Calculated properties

rock-salt strontium selenide (+1.5% biaxial strain in the (001) plane) was studied in DFT (PBEsol) (remark: without LO-TO splitting), where its top zone-centre optical mode equals 143 cm⁻¹. As measured, unstrained SrSe (Fm-3m) has a zone-centre TO phonon of 141 cm⁻¹.

Li2CaGeO4 [I-42m] (+1.5% biaxial strain in the (001) plane) was studied in PET-OMat-S (machine-learned potential), where its cell volume per atom equals 11.3 A^3/atom. In experiments on unstrained Li2CaGeO4 (I-42m), the volume is 10.89 Å³/atom (diffraction).